First-principles data

We ran PBEsol on LiBiO$_{3}$ (space group R-3) (lattice parameters set to LiNbO$_{3}$ values) (remark: doubtful) and found that its hole mass (harmonic mean over directions) is 2.302 m_e.

We ran PBE on CaLuScTe$_{2}$Se$_{2}$ (space group P2/m) (remark: doubtful) and found that its mean electron effective mass is 0.35 m_e.

When CdHgTe$_{2}$ (space group P-4m2) (at 3 gigapascals) is calculated with Stillinger-Weber (force field) (remark: without LO-TO splitting), the highest zone-center phonon frequency is 205 cm-1.

When Ag3Ni (space group Pm-3m) is calculated with LDA, the calculated band gap is 0.00 eV.

When Cu3As (space group Pm-3m) is calculated with PBE, the bulk modulus is 122 GPa.

We ran optB88-vdW on NaKH$_{2}$S$_{2}$ (space group Pccm) (lattice parameters set to NaAgH$_{2}$S$_{2}$ values) and found that its calculated band gap is 3.15 eV.

When Hg$_{2}$Zn$_{2}$S$_{3}$Se (space group P3m1) is calculated with LDA, the elastic constant C44 is 19.85 GPa, the Poisson's ratio (Hill average) is 0.354, the longitudinal speed of sound in a polycrystal is 3.863 km/s, the transverse speed of sound in a polycrystal is 1.835 km/s and the elastic Debye temperature is 218.3 K.

When Mo6Cu7 (space group R-3m) is calculated with LDA (VWN), the density of states within about 0.4 eV of the Fermi level is 0.826 states/eV per atom.

We ran PBE+D3(BJ) on Cd₂AsBr (space group P3m1, trigonal) (on the lattice of Cd2AsI) (remark: doubtful: the k-mesh, or the interpolation on it, may be too coarse) and found that its elastic constant C11 is 41.42 GPa and its elastic constant C12 is 39.94 GPa.

When Sc$_{4}$InN$_{5}$ (space group R-3m) (uniaxial strain ε = +0.5% along [11-20]) is calculated with LDA, the hole mass (harmonic mean over directions) is 0.377 m_e, the energy relative to the unstrained cell is 0.303 meV/atom and the uniaxial stress, positive in tension is 1.927 GPa.

When 8H-SiC (uniaxial strain ε = +0.75% along [11-20]) is calculated with Tersoff (force field), the volume is 10.4 Å³/atom. Experimentally, unstrained SiC (8-layer polytype, P63mc) has a volume of 10.34 Å³/atom (diffraction).

When Tl2TiF6 (space group P-3m1) is calculated with HSEsol, the calculated smallest direct gap is 5.403 eV.

When Sn$_{2}$SSe$_{3}$ (space group P3m1) ((0001) in-plane biaxial strain of +2%) is calculated with GW (G0W0@PBE) (remark: doubtful), the calculated band gap is 0.85 eV.

When Mn3Pt (space group P-4m2) is calculated with PBEsol, the lattice constant a is 3.660 Å, the lattice constant c is 3.762 Å, the density is 11.86 g/cm³, the mean distance to the nearest neighbour is 2.572 Å, the shortest distance from Mn to its first shell of neighbours is 2.572 Å and the longest distance from Mn to its first shell of neighbours is 2.677 Å.

We ran PBE on MgZnSe$_{2}$ (space group Cm) (uniaxial strain ε = -1.2% along [001]) and found that its volume is 25.7 Å³/atom.

When Sc4AlN5 (space group R-3m) (+2% biaxial strain in the (0001) plane) is calculated with PBE, the volume is 11.3 Å³/atom.